Computed values

formula  symmetry  theory  remark  result  experiment
ordered Sn$_{0.25}$Ge$_{0.125}$Si$_{0.625}$  Cmm2  LAK  -  volume 24.5 Å3/atom  -
fcc Ir  Fm-3m  optB88-vdW  -  C44 246.9 GPa  C44 = 270 GPa (0 K)
LiAlW$_2$O$_8$  P2  mBJ  doubtful  hole effective mass (harmonic mean over directions) 3.040 mₑ  -
Ag4InGe  P-6m2  PET-MAD-S 1.6 (machine-learned potential)  without LO-TO splitting  top zone-centre optical mode 167 cm⁻¹  -